Computed values

| Formula | Space group | System | Functional | Remark | Result | measured |
|---|---|---|---|---|---|---|
| BiHgLi2 | F-43m | - | r²SCAN+SOC | - | density of electronic states g(E) within roughly 0.2 eV on either side of the Fermi level 0.654 states/eV per atom; ⟨vF⟩ 4.250 10⁵ m/s | - |
| NiTa2 | Fm-3m | - | DFT (PBEsol) | - | density of electronic states g(E) within roughly 0.2 eV on either side of the Fermi level 1.214 states/eV per atom | - |
| Cr3Si-type Nb3Si | - | under 6 GPa pressure | DFT (PBEsol) | - | density of electronic states g(E) within roughly 0.2 eV on either side of the Fermi level 1.232 states/eV per atom | - |
| ordered GeS0.5Se1.5 | - | ultrathin sheet | DFT (PBEsol) | - | density of electronic states g(E) within roughly 0.2 eV on either side of the Fermi level 0.188 states/eV per atom | - |
| NiHI | P63/mmc | +1.5% uniaxial strain along [0001], other dimensions held | DFT (LDA) | doubtful | density of electronic states g(E) within roughly 0.2 eV on either side of the Fermi level 0.520 states/eV per atom | - |
| ZnCuCe | Imm2 | - | PBE+D3(BJ) | - | density of electronic states g(E) within roughly 0.2 eV on either side of the Fermi level 2.011 states/eV per atom; spin polarisation in the vicinity of the Fermi level 56.19 %; maximum local spin moment 0.491 Bohr magnetons | - |
| HfN | F-43m | +2% biaxial strain in the (110) plane, other dimensions held | PW91 | - | density of electronic states g(E) within roughly 0.2 eV on either side of the Fermi level 0.333 states/eV per atom; ⟨vF⟩ 7.258 10⁵ m/s | - |
| MoW2Ta2 | I4mm | (001) in-plane biaxial strain of +3%, no out-of-plane cell relaxation | BLYP | doubtful: the differences between the cells may be largely numerical noise or rounding | density of electronic states g(E) within roughly 0.2 eV on either side of the Fermi level 0.571 states/eV per atom | - |
| AlAs | P63/mmc | - | DFT (LDA) | - | density of electronic states g(E) within roughly 0.2 eV on either side of the Fermi level 0.069 states/eV per atom | - |
| ordered Sn0.4Ge0.6 | Cm | - | DFT (LDA) | - | density of electronic states g(E) within roughly 0.2 eV on either side of the Fermi level 0.060 states/eV per atom | - |
| ordered ScSe0.75S0.25 | Pm-3m | - | WC | doubtful | density of electronic states g(E) within roughly 0.2 eV on either side of the Fermi level 0.560 states/eV per atom | - |
| Al3PdLa | I4mm | - | DFT (r2SCAN) | - | density of electronic states g(E) within roughly 0.2 eV on either side of the Fermi level 0.458 states/eV per atom | - |
| SbNbSe4 | Cmmm | - | DFT (PBE) | - | density of electronic states g(E) within roughly 0.2 eV on either side of the Fermi level 0.395 states/eV per atom | - |
| V2SSe3 | P3m1 | +2% biaxial strain in the (0001) plane, other dimensions held | PBE+D3(BJ) | - | density of electronic states g(E) within roughly 0.2 eV on either side of the Fermi level 0.368 states/eV per atom; spin polarisation in the vicinity of the Fermi level -42.95 %; maximum local spin moment 0.863 Bohr magnetons; E(ε) − E(0) 8.046 meV per atom; half-trace of the in-plane stress tensor (compression negative) 3.625 GPa | - |
| Ru2Pb2N3F3 | Fmm2 | - | DFT (PBE) | - | density of electronic states g(E) within roughly 0.2 eV on either side of the Fermi level 0.230 states/eV per atom | - |
| Sn2CuAu | P-3m1 | - | LDA (VWN) | - | density of electronic states g(E) within roughly 0.2 eV on either side of the Fermi level 0.342 states/eV per atom; ⟨vF⟩ 10.95 10⁵ m/s | - |
| Pt2Fe5Cu | Cmmm | - | DFT (PBE) | - | density of electronic states g(E) within roughly 0.2 eV on either side of the Fermi level 0.817 states/eV per atom; spin polarisation in the vicinity of the Fermi level -58.83 %; maximum local spin moment 2.793 Bohr magnetons | - |
| 1T-PtSe2 | - | +0.5% equibiaxial strain in (0001) | DFT (r2SCAN) | - | density of electronic states g(E) within roughly 0.2 eV on either side of the Fermi level 0.194 states/eV per atom; ⟨vF⟩ 4.738 10⁵ m/s | - |
| AuBiS2 | P3m1 | - | DFT (LDA) | - | density of electronic states g(E) within roughly 0.2 eV on either side of the Fermi level 0.258 states/eV per atom; ⟨vF⟩ 5.023 10⁵ m/s | - |
| AgNb | P4/nmm | (001) in-plane biaxial strain of +1%, no out-of-plane cell relaxation | DFT (r2SCAN) | - | density of electronic states g(E) within roughly 0.2 eV on either side of the Fermi level 0.718 states/eV per atom; ⟨vF⟩ 4.267 10⁵ m/s; E(ε) − E(0) 3.220 meV per atom; half-trace of the in-plane stress tensor (compression negative) 3.103 GPa | - |
| PtTe2 | P-3m1 | - | DFT (LDA) | - | density of electronic states g(E) within roughly 0.2 eV on either side of the Fermi level 0.412 states/eV per atom; ⟨vF⟩ 5.874 10⁵ m/s; intraband plasma frequency ωp (isotropic average) 5.066 eV; ħω_p,ab 5.271 eV; Drude plasma frequency for light polarized along c 4.630 eV; bulk resistivity × MFP, directional mean 14.79 10⁻¹⁶ Ω m² | plasma energy = 3.43 eV (in the basal plane, 10 K, Drude-Lorentz fit to infrared conductivity) |
| rutile-type CrO2 | - | - | DFT (PBEsol) | - | density of electronic states g(E) within roughly 0.2 eV on either side of the Fermi level 0.258 states/eV per atom; spin polarisation in the vicinity of the Fermi level 99.99 %; maximum local spin moment 1.994 Bohr magnetons | - |
| ZrN2 | Fm-3m | at 6 GPa | DFT (PBEsol) | - | density of electronic states g(E) within roughly 0.2 eV on either side of the Fermi level 0.912 states/eV per atom; ⟨vF⟩ 4.675 10⁵ m/s | - |
| In2Au | Fm-3m | - | revPBE+D3(BJ) | - | density of electronic states g(E) within roughly 0.2 eV on either side of the Fermi level 0.350 states/eV per atom; ⟨vF⟩ 11.37 10⁵ m/s | - |
| CaF2-type NiSi2 | - | (001) in-plane biaxial strain of +2.4%, no out-of-plane cell relaxation | DFT (PBE) | - | density of electronic states g(E) within roughly 0.2 eV on either side of the Fermi level 0.320 states/eV per atom; ⟨vF⟩ 6.964 10⁵ m/s; E(ε) − E(0) 13.88 meV per atom; half-trace of the in-plane stress tensor (compression negative) 6.550 GPa | - |
| CuIn2 | Fm-3m | under 20 GPa pressure, initially cubic Fm-3m | DFT (LDA) | - | density of electronic states g(E) within roughly 0.2 eV on either side of the Fermi level 0.268 states/eV per atom; ⟨vF⟩ 13.43 10⁵ m/s | - |
| MoTiCN | P3m1 | -1% strain applied along the [0001] axis | DFT (PBE) | - | density of electronic states g(E) within roughly 0.2 eV on either side of the Fermi level 0.871 states/eV per atom; ⟨vF⟩ 2.618 10⁵ m/s; E(ε) − E(0) 1.303 meV per atom; uniaxial stress (tension positive) -3.912 GPa | - |
| MoLa2N2O2 | P-6m2 | - | DFT (PBEsol) | - | density of electronic states g(E) within roughly 0.2 eV on either side of the Fermi level 0.290 states/eV per atom; maximum local spin moment 0.803 Bohr magnetons | - |
| HfMoCP | P3m1 | - | DFT (LDA) | - | density of electronic states g(E) within roughly 0.2 eV on either side of the Fermi level 0.425 states/eV per atom; ⟨vF⟩ 3.315 10⁵ m/s | - |
| Cu2PH | P-6m2 | under 6 GPa pressure | DFT (PBEsol) | - | density of electronic states g(E) within roughly 0.2 eV on either side of the Fermi level 0.341 states/eV per atom; ⟨vF⟩ 6.739 10⁵ m/s | - |
| L12 FeNi3 | Pm-3m | - | DFT (PBE) | - | density of electronic states g(E) within roughly 0.2 eV on either side of the Fermi level 0.748 states/eV per atom; ⟨vF⟩ 3.266 10⁵ m/s; spin polarisation in the vicinity of the Fermi level -59.73 %; modulus of rigidity (Hill average) 98.64 GPa; Young's modulus (Voigt–Reuss–Hill average) 253.7 GPa; single-crystal elastic constant C11 279.6 GPa | C11 = 246 GPa (298 K) |
| ZrSi3C2Ge2 | R3m | under 16 GPa pressure | DFT (PBEsol) | - | density of electronic states g(E) within roughly 0.2 eV on either side of the Fermi level 0.336 states/eV per atom | - |